C<sub>4</sub>GeSi<sub>3</sub>Sn<sub>2</sub> (R3m) (at p = 3 GPa) was studied in rev-vdW-DF2, where its atomic volume equals 14.4 A^3/atom.
Within PW91, Cu<sub>3</sub>Pd<sub>3</sub>Sn<sub>2</sub> (R-3m) (same cell size and shape as Co<sub>3</sub>Cu<sub>3</sub>Sn<sub>2</sub>) is found to have an electronic DOS in a window of about ±0.2 eV centered on the Fermi energy of 0.275 states/eV per atom.
B<sub>5</sub>InN<sub>6</sub> (Cm) was studied in rev-vdW-DF2, where its calculated smallest valence-to-conduction band gap at the same k-point equals 0.601 eV.
Within GW (G0W0 from PBE), potassium bromide (KBr) (Pm-3m) (same cell size and shape as TlBr) is found to have a calculated smallest valence-to-conduction band gap at the same k-point of 6.538 eV. Measurements on unstrained KBr (Fm-3m) find a band gap of 7.5 eV.
rhombohedral bismuth iron oxide (R3c) (uniaxial strain ε = -1.6% along [0001]) was studied in PET-OMat-S (machine-learned potential) (remark: not the ground state), where its atomic volume equals 12.8 A^3/atom. Experiment gives unstrained BiFeO3 (R3c) a volume of 12.36 Å³/atom (296 K, diffraction).
SSe<sub>3</sub>SnV (Pm) was studied in PBE+D3(BJ), where its ⟨d<sub>NN</sub>⟩ (Sn site, 6-fold coordination) equals 2.700 angstrom.
Al<sub>4</sub>GaIn<sub>3</sub>O<sub>12</sub> (R3) (at p = 5 GPa) was studied in PBE, where its electron effective mass equals 0.31 m_e.
tetragonal BaTiO3 (P4mm) (+1% uniaxial strain along [100]) was studied in optB86b-vdW (remark: doubtful), where its hole conductivity effective mass (directional harmonic mean) equals 1.229 m_e.
Within optB88-vdW, GeBiSbTe4 (R3m, No. 160) (remark: doubtful: it includes the strain energy of another functional's geometry) is found to have a formation energy of -0.14 eV atom⁻¹.
HfO<sub>8</sub>Si<sub>2</sub>Zr (I-4m2) (uniaxial strain ε = -1.2% along [100]) was studied in PET-MAD-S 1.6 (machine-learned potential), where its strain energy per atom equals 1.874 meV per atom and its uniaxial stress (+ tensile, − compressive) equals -4.688 GPa.
metallic silver (Ag) (Im-3m) was studied in SCC-DFTB (tight binding), where its atomic volume equals 19.3 A^3/atom. In experiments on Ag (Fm-3m), the volume is 16.87 Å³/atom (diffraction).
Within Stillinger-Weber (force field), SSe<sub>2</sub>TeZn<sub>4</sub> (P3m1) ((0001) in-plane biaxial strain of +1%) is found to have a strain energy per atom of 2.641 meV per atom and an average in-plane normal stress (+ tensile, − compressive) of 1.732 GPa.
ZrNbRu2Si2 (Pm) (at 6 GPa) was studied in r2SCAN, where its longest Nb bond length in the first coordination shell equals 3.385 angstrom and its volume change equals -2.521 %.
ClNiPZn (I-4m2) (at p = 3 GPa) was studied in PBE, where its length of lattice vector a equals 4.580 angstrom, its lattice parameter c equals 12.57 angstrom, its density equals 4.800 g/cm3, its average distance from each atom to its closest neighbor equals 2.334 angstrom, its distance from zinc to the closest atom in its first coordination shell equals 2.313 angstrom and its longest Zn bond length in the first coordination shell equals 2.714 angstrom.
CGeSn<sub>2</sub> (P3m1) (uniaxial strain ε = +1% along [0001]) was studied in AM05, where its electronic DOS in a window of about ±0.2 eV centered on the Fermi energy equals 0.208 states/eV per atom, its mean Fermi speed equals 3.992 10⁵ m/s, its strain energy per atom equals 1.002 meV per atom and its uniaxial stress (+ tensile, − compressive) equals 1.403 GPa.
Sr2NbSnO6 (P4/mmm) was studied in r2SCAN, where its electronic DOS in a window of about ±0.2 eV centered on the Fermi energy equals 0.354 states/eV per atom.
Within MACE-MPA-0 (machine-learned potential), As<sub>2</sub>B<sub>3</sub>Ga<sub>3</sub>N<sub>4</sub> (P3m1) (remark: doubtful: it includes the strain energy of another functional's geometry) is found to have a formation energy of 0.17 eV atom⁻¹.
Within PBEsol, Pt<sub>3</sub>V (Pm-3m) (same cell size and shape as VZn<sub>3</sub>) is found to have an electronic DOS in a window of about ±0.2 eV centered on the Fermi energy of 0.937 states/eV per atom, a mean Fermi speed of 2.994 10⁵ m/s, a spin polarization near the Fermi level of 70.46 % and a largest local spin magnetic moment μ<sub>spin</sub> of 1.276 μ_B. In the lab, unstrained Pt3V (phase not stated) shows an ordered moment of 1 μB (for V, 1.7 K, atomically ordered).
ordered In<sub>0.5</sub>Ga<sub>0.5</sub>Se (P-6m2) was studied in GW (G0W0 from PBE), where its calculated E<sub>g</sub> equals 1.38 eV.
Within PBE, ordered Mg<sub>0.375</sub>Zn<sub>0.625</sub>O (Pm) is found to have a calculated smallest valence-to-conduction band gap at the same k-point of 1.615 eV.
Within PET-OMat-S (machine-learned potential), NVZr<sub>3</sub> (Cmcm) is found to have a G<sub>Hill</sub> of 51.00 GPa, a Hill-averaged Young's modulus of 134.2 GPa, a Voigt-Reuss-Hill Poisson ratio ν<sub>VRH</sub> of 0.315, a polycrystalline P-wave velocity of 5.367 km/s, a shear sound speed (polycrystalline) of 2.788 km/s and a Debye temperature from elastic wave velocities of 360.3 K.
A 2D slab of Sb<sub>2</sub>Se<sub>2</sub>Te (+3% equibiaxial in-plane strain) was studied in LDA, where its lowest ω<sub>opt</sub>(Γ) (< 0 if imaginary) equals 54.55 cm⁻¹.
ordered In$_{0.5}$Ga$_{0.25}$Al$_{0.25}$P (Cm, monoclinic) was studied in r2SCAN, where its formation energy equals -0.49 eV atom⁻¹.
moissanite-6H (carborundum) was studied in PBEsol, where its length of lattice vector a equals 3.084 angstrom, its lattice parameter c equals 15.13 angstrom, its density equals 3.204 g/cm3, its average distance from each atom to its closest neighbor equals 1.889 angstrom and its smallest separation between any silicon atom and another atom equals 1.888 angstrom. In the lab, it shows a = 3.08, c = 15.1 Å (6H, 300 K) and a density of 3.21 g/cm³ (6H, 300 K).